First-principles data

intermetallic NiAu2 (C2/m, no. 12), at 8 gigapascals by r²SCAN -> electronic DOS in a window of about ±0.2 eV centered on the Fermi energy 0.561 states/eV per atom, near-E_F spin polarization -48.17 %, largest local spin magnetic moment μ_spin 0.609 Bohr magnetons
MnInAl2 (I4/mmm) by GGA-PBEsol -> net magnetization 0.48 Bohr magnetons per atom
C14H10P4 (P-1, no. 2) by LDA -> calculated minimum direct energy gap 2.068 eV
C20H16Br2 (P-1, no. 2), at 3 gigapascals by r²SCAN+D4 -> hole conductivity effective mass (directional harmonic mean) 2.498 mₑ
zirconium vanadium nitride (Zr4VN5) (R-3m, no. 166) by BEEF-vdW -> electronic DOS in a window of about ±0.2 eV centered on the Fermi energy 0.490 states/eV per atom
InAl5P2As4 (P3m1, no. 156), at 1.5 gigapascals by GGA-PBEsol -> hole conductivity effective mass (directional harmonic mean) 0.271 mₑ
Cu2As2O7 (copper pyroarsenate) (C2/m, no. 12), +1.6% [001] uniaxial strain by GGA-PBEsol -> net magnetization 0.16 Bohr magnetons per atom
scandium titanium bismuth antimonide (Sc2Ti2BiSb) (Cmmm, no. 65) by HSE -> electronic DOS in a window of about ±0.4 eV centered on the Fermi energy 0.852 states/eV per atom
yttrium scandium indium nitride (YSc6InN8) (C2/m, no. 12) by PET-OMat-S+D3(BJ) (machine-learned potential) -> cell volume per atom 11.8 A^3/atom
ordered Ge0.2Si0.8C (P3m1, no. 156), fixed SnSi4C5 cell by GW (G₀W₀@r²SCAN) -> calculated minimum direct energy gap 4.063 eV
zirconium telluride (Zr5Te4) (I4/m, no. 87), +2% [100] uniaxial strain by CHGNet 0.3.0 (machine-learned potential) -> cell volume per atom 25.9 A^3/atom; vs observed: unstrained Zr5Te4 (I4/m): volume 24.74 Å³/atom (293 K, diffraction)
ordered Rb0.5Na0.5PbSb (P3m1, no. 156) by PET-OMat-S (machine-learned potential) -> softest optical mode frequency at q = 0 (negative if unstable) 26.81 cm^-1
Cs2CdSnTeSe3 (Cm, no. 8) by GGA-PBEsol (remark: doubtful) -> electron effective mass m* 0.49 mₑ
hafnium cobalt phosphide (Hf4CoP) (P4/mcc, no. 124), -2.25% [001] uniaxial strain by r²SCAN -> cell volume per atom 17.5 A^3/atom
tungsten manganese indium boride (WMn2InB4) (Pmmm, no. 47) by GGA-PBEsol -> crystal density 9.577 g/cm3, mean nearest-neighbor separation 1.997 angstrom, lattice parameter a 2.988 angstrom, length of lattice vector b 3.036 angstrom, c-axis length 8.636 angstrom, avg. NN distance at the In site (2 neighbors) 2.452 angstrom
chalcopyrite zinc tin antimonide, +0.8% [110] uniaxial strain by HISS -> calculated bandgap 0.85 eV; vs observed: unstrained ZnSnSb2 (chalcopyrite, I-42d): band gap 0.4 eV